With DFT (PBE), we obtain for the (112̄0) facet of trigonal MnFeNi (P3m1) (6.1 Å film) (remark: doubtful) an electron work function of 4.45 eV. With PBE+D3(BJ), we obtain for monoclinic Sn₂ZnO₃ (P2₁/m) a me* of 0.52 m0. Calculations on the (111) facet of cubic IrSi₂ (Fm3̄m) (6.6 Å film) with DFT (PBEsol) yield an electronic DOS in a window of about ±0.2 eV centered on the Fermi energy of 0.501 states/eV per atom. Calculations on the (0001) surface of SiGe (R-3m) (19.4 Å film, hydrogen-capped) with DFT (PBE) yield a valence band maximum below the vacuum level of 4.58 eV. With DFT (PBE), we obtain for Au substituting for Cu in AlCu (P63/mmc) (25% Au) an electronic DOS in a window of about ±0.4 eV centered on the Fermi energy of 0.278 states/eV per atom. Experiment gives GaAs (F-43m) an electron affinity of 4.06 eV. Calculations on the (112̄0) facet of wurtzite gallium arsenide (12.0 Å film) with HSE06@PBE yield a conduction band minimum below the vacuum level of 3.63 eV. Calculations on monoclinic CoPt (C2/m) with DFT (PBEsol) yield a lowest optical-branch frequency at the BZ center (negative for an imaginary mode) of 93.90 cm-1. Calculations on a (100) surface slab of calcium diazenide (about 9 Å thick, with Mg for the outermost Ca) with DFT (PBE) yield an electronic DOS in a window of about ±0.2 eV centered on the Fermi energy of 0.587 states/eV per atom. With DFT (PBE), we obtain for HfTiO4 (C2/m) an average volume per atom of 13.5 Å³/atom. With DFT (PBE), we obtain for V_Ga⁰ (site 3 of 3) in rhombohedral InGa₃P₄ (R3m) (32-atom cell) a total spin magnetic moment of the cell of 0.999 μ_B and a largest local magnetic moment (spin contribution) of 0.196 μ_B. Calculations on As_Ge (next to 1 Ge and 3 Sn) in trigonal SnSiGe₂ (P3m1) (under +2% of biaxial strain in the (0001) plane, 25% As) with DFT (LDA) yield an electronic DOS in a window of about ±0.4 eV centered on the Fermi energy of 0.344 states/eV per atom. Calculations on Mg_Ti⁰ in rhombohedral MgB₂TiO₆ (R3̄) (40-atom cell) with DFT (PBEsol) yield an average outward displacement of the defect's nearest neighbors of 0.098 Å and a maximum host-atom displacement of 0.105 Å. With MACE-MPA-0 (machine-learned potential), we obtain for trigonal Ga₂NP (P3m1) an average volume per atom of 16.1 Å³/atom. With DFT (r2SCAN), we obtain for triclinic Ga₄Al₂As₅P (P1) a ρ_calc of 4.571 g/cm3, an average nearest-neighbor distance ⟨dNN⟩ of 2.417 Å, a unit-cell parameter a of 6.878 Å, a b-axis length of 6.879 Å, a unit cell dimension c of 7.657 Å and a mean bond length at the P site for 4-fold coordination of 2.383 Å. Calculations on V_O⁰ (site 8 of 8) in monoclinic ZrTi₃O₈ (Pm) (24-atom cell) with HSEsol yield a theoretical maximum gap around the Fermi energy of 3.368 eV and a theoretical energy gap between occupied and unoccupied states of 1.320 eV. With DFT (PBE), we obtain for P_Si (next to 3 C) in monoclinic Si₅C₄Ge (Cm) (1 in 15) a unit-cell parameter a of 5.529 Å, a b-axis length of 17.01 Å, a unit cell dimension c of 3.088 Å, a ⟨dNN⟩ (dopant site, 3-fold coordination) of 1.826 Å and an atomic volume change ΔΩ/Ω0 of -0.471 %. With DFT (PBEsol), we obtain for Pt_Fe in tetragonal cadmium ferrite (I4₁/amd) (1 in 8) (remark: doubtful) a unit cell dimension c of 8.885 Å and a ⟨dNN⟩ (dopant site, 6-fold coordination) of 2.025 Å. Calculations on the (112̄0) facet of hexagonal Sr₂PtAgAs₂ (P6̄m2) (8.7 Å film) with PET-OMat-S (machine-learned potential) yield a surface energy γ of 0.75 J m-2. With HSEsol, we obtain for orthorhombic NaH₂N (Fddd) a theoretical maximum gap around the Fermi energy of 3.151 eV and a theoretical energy gap between occupied and unoccupied states of 3.151 eV. In experiments on TiO2 (rutile, P42/mnm), the electron affinity is 4 eV (single crystal, derived from Au barrier height, assuming effective mass 9 m0, Au Schottky barrier). Calculations on the (001) facet of rutile titanium dioxide (7.4 Å film) with PBE+U yield a conduction band minimum below the vacuum level of 3.64 eV. Calculations on the (112̄0) facet of rhombohedral MgCdZn₃Se₅ (R3m) (6.1 Å film) with DFT (PBEsol) yield an average nearest-neighbor distance ⟨dNN⟩ of 2.430 Å, a slab thickness between the outermost nuclei of 4.710 Å and a minimum nearest-neighbour distance of 2.365 Å. In the lab, BN (P-6m2) shows an optical gap of 6.04 eV (deep-UV cryogenic micro-photoluminescence of the exciton). With rev-vdW-DF2, we obtain for BN (P-6m2) a theoretical bandgap energy of 4.33 eV. Calculations on the (11-20) surface of TiTaRu4Al2 (R-3m) (8.6 Å film) with DFT (PBEsol) yield an electronic DOS in a window of about ±0.2 eV centered on the Fermi energy of 0.536 states/eV per atom. In the lab, HfO2 (phase not stated) shows a smallest direct gap of 5.9 eV. Calculations on tetragonal hafnium oxide (P4₂/nmc) with PW91 yield a theoretical min. direct gap of 4.742 eV.